Calculated properties

anticotunnite lithium sulfide
functional: DFT-PBE
heat of formation: -1.30 eV atom⁻¹
experiment: Li2S (Fm-3m): formation enthalpy = -441.4 kJ/mol (298 K)

YNi4Si (Cmmm)
functional: DFT (r2SCAN)
heat of formation: -0.59 eV atom⁻¹